Calculated properties

Sn₂Sc₆O in Fm3̄m, No. 225 by DFT (r2SCAN) => V/N 20.0 Å3/atom
Ni₂SrAs₂ in I4/mmm, No. 139 by r2SCAN+rVV10 => V/N 17.8 Å3/atom
Ni₂MgP in Pnma, No. 62 by DFT (r2SCAN) => V/N 12.6 Å3/atom
Ti₃GeO₈ in C222, No. 21 by DFT (r2SCAN) => V/N 11.2 Å3/atom
VTi₃C₄ in Pm3̄m, No. 221 by DFT (r2SCAN) => V/N 9.8 Å3/atom
ZnCd₂S₃ in Imm2, No. 44 by DFT (r2SCAN) => V/N 23.3 Å3/atom
Y3Cu4Si4 in Immm by DFT (r2SCAN) => V/N 16.7 Å3/atom
BeZn₄S₅ in I4̄m2, No. 119 by DFT (r2SCAN) => V/N 18.5 Å3/atom
Fe₆ZrGe₆ in P6/mmm, No. 191 by DFT (r2SCAN) => V/N 13.9 Å3/atom; vs experiment: volume 13.59 Å³/atom (diffraction)
Hf₂Se in P6₃/mmc, No. 194 by DFT (r2SCAN) => V/N 20.9 Å3/atom
2H-SiC in P63mc by DFT (r2SCAN) => V/N 10.3 Å3/atom; vs experiment: volume 10.34 Å³/atom (diffraction)
PtFe₄ in R3̄m, No. 166 by DFT (r2SCAN) => V/N 12.7 Å3/atom
HP3-SiS₂ by DFT (r2SCAN) => V/N 22.4 Å3/atom; vs experiment: volume 21.34 Å³/atom (diffraction)
ScSe5 in Cmcm by DFT (r2SCAN) => V/N 27.0 Å3/atom
Rh₂V in Cmcm, No. 63 by DFT (r2SCAN) => V/N 13.6 Å3/atom
Zr3SiO8 in I-42m by DFT (r2SCAN) => V/N 10.7 Å3/atom